Calculated properties

CdZn3O4 [P3m1, #156], (11-20) surface, 6.6 Å thick
functional: HSE06@PBE
computed smallest direct gap: 2.655 eV
observed: CdZn3O4 (alloy, P63mc): band gap 2.46 eV (film, near-band-edge luminescence)